In the lab, Ba2Mn2OSe2F2 (I4/mmm) shows a = 4.276, c = 19.592 Å (powder, 295 K, X-ray Rietveld refinement). Ba₂Mn₂OSe₂F₂ in I4/mmm (non-spin-polarized) was studied in PBEsol, where its lattice parameter a equals 3.982 Å, its ρ equals 6.509 g/cm³ and its average nearest-neighbor distance ⟨dNN⟩ equals 2.371 Å.
Within PBE, ScNbO₄ in P-4m2 is found to have a lattice parameter a of 3.516 Å, a unit-cell parameter c of 5.266 Å, a ρ of 5.149 g/cm³ and an average nearest-neighbor distance ⟨dNN⟩ of 2.015 Å.
Within PBE, ordered Ge₀.₂₅Si₀.₇₅ in R3m (biaxially strained by -1.5% in the (0001) plane) is found to have a lattice parameter a of 3.861 Å, a unit-cell parameter c of 19.31 Å, a ρ of 3.135 g/cm³, an average nearest-neighbor distance ⟨dNN⟩ of 2.370 Å, a smallest first-neighbour distance of germanium of 2.387 Å and a distance from Ge to its farthest first-shell neighbor of 2.429 Å.
Within PBEsol, GaAlB2N4 in Cm (+1.2% biaxial strain in the (001) plane) is found to have a lattice parameter a of 10.64 Å, a b lattice parameter of 2.860 Å, a unit-cell parameter c of 5.007 Å, a ρ of 4.304 g/cm³, an average nearest-neighbor distance ⟨dNN⟩ of 1.673 Å and a smallest first-neighbour distance of nitrogen of 1.515 Å.
Experiment gives MgCo6P4 (P-6m2) a = 6.609, c = 3.38 Å (diffraction). Within r2SCAN, MgCo₆P₄ in P-6m2 is found to have a lattice parameter a of 6.500 Å, a unit-cell parameter c of 3.336 Å, a ρ of 6.827 g/cm³, an average nearest-neighbor distance ⟨dNN⟩ of 2.252 Å, a smallest first-neighbour distance of magnesium of 2.678 Å and a distance from Mg to its farthest first-shell neighbor of 2.796 Å.
Within PBEsol, HfZr₂GeSe₈ in R3m (at 4 GPa) is found to have a lattice parameter a of 4.888 Å, a unit-cell parameter c of 35.43 Å, a ρ of 7.241 g/cm³, an average nearest-neighbor distance ⟨dNN⟩ of 2.655 Å and an average nearest-neighbor distance at the 8-coordinate Ge site of 2.814 Å.
TaNbMoP₃ in P3m1 was studied in PBEsol, where its lattice parameter a equals 3.261 Å, its unit-cell parameter c equals 9.801 Å, its ρ equals 8.512 g/cm³, its average nearest-neighbor distance ⟨dNN⟩ equals 2.482 Å, its smallest first-neighbour distance of tantalum equals 2.511 Å and its distance from Ta to its farthest first-shell neighbor equals 2.516 Å.
MoReSe₄ in P-6m2 (at 3 GPa) was studied in PBE+D3(BJ), where its lattice parameter a equals 3.219 Å, its unit-cell parameter c equals 12.36 Å, its ρ equals 8.954 g/cm³, its average nearest-neighbor distance ⟨dNN⟩ equals 2.517 Å, its smallest first-neighbour distance of selenium equals 2.514 Å and its distance from Se to its farthest first-shell neighbor equals 2.521 Å.
Within PBE, an atomically thin sheet of NbWS₄ is found to have a lattice parameter a of 3.274 Å, a b lattice parameter of 5.683 Å, an average nearest-neighbor distance ⟨dNN⟩ of 2.432 Å, a distance between the outermost atomic planes of 3.144 Å, a smallest first-neighbour distance of niobium of 2.460 Å and a distance from Nb to its farthest first-shell neighbor of 2.486 Å.
Within PBEsol, ordered Ge₀.₃₇₅Si₀.₆₂₅ in Pmm2 (biaxially strained by +2% in the (001) plane) is found to have a lattice parameter a of 3.989 Å, a b lattice parameter of 3.993 Å, a unit-cell parameter c of 10.84 Å, a ρ of 3.445 g/cm³, an average nearest-neighbor distance ⟨dNN⟩ of 2.402 Å and a smallest first-neighbour distance of silicon of 2.386 Å.
In2GaAlN4 in Pm (+3% biaxial strain in the (010) plane) was studied in PBE, where its lattice parameter a equals 5.633 Å, its b lattice parameter equals 3.290 Å, its unit-cell parameter c equals 6.041 Å, its ρ equals 5.671 g/cm³, its average nearest-neighbor distance ⟨dNN⟩ equals 2.019 Å and its smallest first-neighbour distance of nitrogen equals 1.937 Å.
Sc5AlN6 in C2/m was studied in PBE, where its lattice parameter a equals 13.74 Å, its b lattice parameter equals 3.148 Å, its unit-cell parameter c equals 6.285 Å, its ρ equals 4.213 g/cm³, its average nearest-neighbor distance ⟨dNN⟩ equals 2.192 Å and its conventional-cell β equals 103.2 deg.
Ga₆N₃P₂As in P3m1 (biaxially strained by -2.4% in the (0001) plane) was studied in r2SCAN, where its lattice parameter a equals 3.458 Å, its unit-cell parameter c equals 17.81 Å, its ρ equals 5.378 g/cm³, its average nearest-neighbor distance ⟨dNN⟩ equals 2.074 Å, its smallest first-neighbour distance of arsenic equals 2.313 Å and its distance from As to its farthest first-shell neighbor equals 2.457 Å.
As measured, FePd (P4/mmm) has a = 2.73, c = 3.73 Å (L1_0, small primitive tetragonal cell). Within PBE, L10 FePd is found to have a lattice parameter a of 2.715 Å, a unit-cell parameter c of 3.765 Å, a ρ of 9.706 g/cm³ and an average nearest-neighbor distance ⟨dNN⟩ of 2.689 Å.
Cs₂AgGaCl₆ in P-3m1 was studied in PBE, where its lattice parameter a equals 7.403 Å, its unit-cell parameter c equals 6.736 Å, its ρ equals 3.408 g/cm³, its average nearest-neighbor distance ⟨dNN⟩ equals 2.707 Å, its smallest first-neighbour distance of silver equals 2.772 Å and its distance from Ag to its farthest first-shell neighbor equals 2.772 Å.
Within PBE+D3(BJ), AuAlI₄ in R-3m (at 2 GPa) is found to have a lattice parameter a of 4.023 Å, a unit-cell parameter c of 37.40 Å, a ρ of 6.953 g/cm³, an average nearest-neighbor distance ⟨dNN⟩ of 2.870 Å, a smallest first-neighbour distance of aluminum of 2.849 Å and a distance from Al to its farthest first-shell neighbor of 2.849 Å.
Within PBE+D3(BJ), InAlS3 in Cm (-2% uniaxial strain along [010]) is found to have a lattice parameter a of 6.327 Å, a b lattice parameter of 3.602 Å, a unit-cell parameter c of 8.970 Å, a ρ of 3.867 g/cm³, an average nearest-neighbor distance ⟨dNN⟩ of 2.396 Å and a smallest first-neighbour distance of indium of 2.458 Å.
Ti3VO8 in C2/m was studied in PBEsol, where its lattice parameter a equals 9.160 Å, its b lattice parameter equals 5.831 Å, its unit-cell parameter c equals 4.578 Å, its ρ equals 4.381 g/cm³, its average nearest-neighbor distance ⟨dNN⟩ equals 1.923 Å and its conventional-cell β equals 90.28 deg.
Within PBE, ordered Ga₀.₅Al₀.₅As in P3m1 (at 0.5 GPa) is found to have a lattice parameter a of 4.038 Å, a unit-cell parameter c of 6.647 Å, a ρ of 4.361 g/cm³, an average nearest-neighbor distance ⟨dNN⟩ of 2.476 Å and an average nearest-neighbor distance at the 4-coordinate As site of 2.480 Å.
ordered TiPtGe₀.₅Si₀.₅ in Pmn2₁ (under uniaxial strain of +1% in the [010] direction) was studied in r2SCAN, where its lattice parameter a equals 3.820 Å, its b lattice parameter equals 6.463 Å, its unit-cell parameter c equals 7.415 Å, its ρ equals 10.64 g/cm³, its average nearest-neighbor distance ⟨dNN⟩ equals 2.495 Å and its smallest first-neighbour distance of titanium equals 2.649 Å.
Ga3AlAs4 in Pmm2 (-2% biaxial strain in the (100) plane) was studied in PBEsol, where its lattice parameter a equals 4.060 Å, its b lattice parameter equals 7.864 Å, its unit-cell parameter c equals 5.543 Å, its ρ equals 5.028 g/cm³, its average nearest-neighbor distance ⟨dNN⟩ equals 2.420 Å and its smallest first-neighbour distance of gallium equals 2.418 Å.
Within PBEsol, an atomically thin sheet of ordered W₀.₅Mo₀.₅S₂ (+6% in-plane uniaxial strain perpendicular to the shortest lattice vector) is found to have a lattice parameter a of 3.108 Å, a b lattice parameter of 5.772 Å, an average nearest-neighbor distance ⟨dNN⟩ of 2.395 Å, a distance between the outermost atomic planes of 3.071 Å, a smallest first-neighbour distance of sulfur of 2.393 Å and a distance from S to its farthest first-shell neighbor of 2.455 Å.
ordered Sn₀.₅Si₀.₁₂₅Ge₀.₃₇₅ in P3m1 was studied in PBEsol, where its lattice parameter a equals 4.294 Å, its unit-cell parameter c equals 14.05 Å, its ρ equals 5.333 g/cm³, its average nearest-neighbor distance ⟨dNN⟩ equals 2.622 Å, its smallest first-neighbour distance of tin equals 2.591 Å and its distance from Sn to its farthest first-shell neighbor equals 2.659 Å.
Within LDA, KTlTeCl₆ in P4₂/mmc (at 1.5 GPa) is found to have a lattice parameter a of 6.792 Å, a unit-cell parameter c of 9.603 Å, a ρ of 4.377 g/cm³, an average nearest-neighbor distance ⟨dNN⟩ of 2.701 Å, a smallest first-neighbour distance of potassium of 3.393 Å and a distance from K to its farthest first-shell neighbor of 3.398 Å.
Within PBE, Cd3SSeTe in P3m1 is found to have a lattice parameter a of 4.417 Å, a unit-cell parameter c of 10.85 Å, a ρ of 5.216 g/cm³ and an average nearest-neighbor distance ⟨dNN⟩ of 2.659 Å.
Within LDA, ordered Mg₀.₄Cd₀.₂Hg₀.₄S in I-4m2 is found to have a lattice parameter a of 4.076 Å, a unit-cell parameter c of 28.24 Å, a ρ of 5.113 g/cm³ and an average nearest-neighbor distance ⟨dNN⟩ of 2.467 Å.
Measurements on Ti5Sn3 (P63/mcm) find a = 8.047, c = 5.451 Å (X-ray diffraction). Ti₅Sn₃ in P6₃/mcm was studied in PBEsol, where its lattice parameter a equals 7.971 Å, its unit-cell parameter c equals 5.369 Å, its ρ equals 6.694 g/cm³ and its average nearest-neighbor distance ⟨dNN⟩ equals 2.719 Å.
PdNi₆AuIn₄ in Pmm2 was studied in PBE, where its lattice parameter a equals 4.419 Å, its b lattice parameter equals 5.192 Å, its unit-cell parameter c equals 8.880 Å, its ρ equals 9.085 g/cm³ and its average nearest-neighbor distance ⟨dNN⟩ equals 2.569 Å.
Within r2SCAN, ordered Ba₀.₅Sr₀.₅ZrO₃ in Pmm2 is found to have a lattice parameter a of 4.176 Å, a b lattice parameter of 8.349 Å, a unit-cell parameter c of 4.180 Å, a ρ of 5.737 g/cm³, an average nearest-neighbor distance ⟨dNN⟩ of 2.237 Å and a d_min(Zr–any atom) of 2.061 Å.
Within PBE+D3(BJ), AlBN₂ in P3m1 (at 3 GPa) is found to have a lattice parameter a of 2.680 Å, a unit-cell parameter c of 19.82 Å, a ρ of 2.658 g/cm³, an average nearest-neighbor distance ⟨dNN⟩ of 1.682 Å, a smallest first-neighbour distance of boron of 1.547 Å and a distance from B to its farthest first-shell neighbor of 1.582 Å.
Hf₂TiCrN₄ in P2/m was studied in PBE, where its lattice parameter a equals 5.268 Å, its b lattice parameter equals 3.135 Å, its unit-cell parameter c equals 5.424 Å, its ρ equals 10.12 g/cm³, its average nearest-neighbor distance ⟨dNN⟩ equals 2.171 Å and its conventional-cell β equals 110.2 deg.
Within r2SCAN+D3(BJ), B₂NP in Cmm2 is found to have a lattice parameter a of 2.822 Å, a b lattice parameter of 7.262 Å, a unit-cell parameter c of 5.021 Å, a ρ of 2.150 g/cm³ and an average nearest-neighbor distance ⟨dNN⟩ of 1.557 Å.